Computed values

## hexagonal ordered MgCl1.5Br0.5 (space group P-6m2, hexagonal)
r²SCAN results
remark: doubtful
hole mass (harmonic mean over directions): 3.037 m_e

## monoclinic AsBrZn2 (space group P2, monoclinic), -0.8% biaxial strain in the (001) plane
PBE+D3(BJ) results
volume: 22.4 Å³ per atom

## trigonal As3B2Ga (space group P3m1, trigonal)
r²SCAN results
shear modulus (Hill average): 84.73 GPa
Young's modulus (Hill average): 200.7 GPa
elastic constant C11: 218.1 GPa
elastic constant C12: 43.52 GPa
elastic constant C13: 40.59 GPa

## orthorhombic CGe2Si2Zr (space group Imm2, orthorhombic)
PBE results
lowest optical phonon at the zone centre (negative if imaginary): 43.59 cm⁻¹

## cubic CdNi2O4 (space group Fd-3m, cubic), -1.5% biaxial strain in the (110) plane
PBEsol results
density: 6.550 g/cm³
mean distance to the nearest neighbour: 1.959 Å
shortest distance from O to its first shell of neighbours: 1.927 Å
longest distance from O to its first shell of neighbours: 2.130 Å
strain normal to the (110) plane: 1.913 %

## monoclinic ordered Sn1.25Si0.75C (space group Pm, monoclinic)
PBE results
volume: 18.8 Å³ per atom

## trigonal FeNi2Pt (space group P3m1, trigonal)
r²SCAN results
remark: doubtful: it includes the strain energy of another functional's geometry
formation energy: -0.02 eV per atom

## monoclinic ordered CdS0.125Se0.875 (space group Pm, monoclinic)
PBEsol results
hole mass (harmonic mean over directions): 0.179 m_e

## rhombohedral C3Pb2Si3Sn2 (space group R3m, rhombohedral)
PET-OMat-S (machine-learned potential) results
volume: 18.6 Å³ per atom

## zincblende CdS, -2% uniaxial strain along [001]
PBE+D3 results
volume: 25.5 Å³ per atom
observed: unstrained CdS (F-43m): volume = 24.81 Å³/atom (diffraction)

## Nb4NiP (space group P4/mcc)
PBE results
lattice constant a: 6.164 Å
lattice constant c: 5.011 Å

## orthorhombic Fe3Mn2Ni3Pt4 (space group Amm2, orthorhombic)
PBE results
density of states within about 0.4 eV of the Fermi level: 1.018 states/eV per atom
spin polarisation near the Fermi level: -32.12 %
largest spin moment on one atom: 3.349 μB